Task: estimate the mBEEF result for Pb5S2Se3 [I4/mmm] (-1.5% biaxial strain in the (001) plane).
Answer: volume 27.7 Å³/atom

Task: estimate the rSCAN result for AgIn2 [Fm-3m].
Answer: volume 24.0 Å³/atom
Experimentally, AgIn2 (I4/mcm) has a volume of 22.17 Å³/atom (diffraction).

Task: estimate the PET-OMat-S (machine-learned potential) result for KLuIn2Br6 [R3].
Answer: volume 39.1 Å³/atom

Task: estimate the r²SCAN result for BeHgS2 [I-42d].
Answer: volume 19.2 Å³/atom

Q: What does TM give for A15 Ta3Au [Pm-3n] (+0.5% biaxial strain in the (001) plane)?
A: The volume is 17.6 Å³/atom.
When unstrained Ta3Au (Pm-3n) is measured, the volume is 17.78 Å³/atom (diffraction).

Task: estimate the PBEsol+D3 result for PNO2F6 [Cmmm] (at 2 GPa) (remark: doubtful: it relaxed to a cell whose proportions differ from the given one's by over 8%).
Answer: volume 10.3 Å³/atom

Task: estimate the LDA result for LiRh2Al [Fm-3m].
Answer: volume 12.2 Å³/atom

Q: What does N12 give for TiCrSe2 [P-31m] (remark: doubtful)?
A: The volume is 15.4 Å³/atom.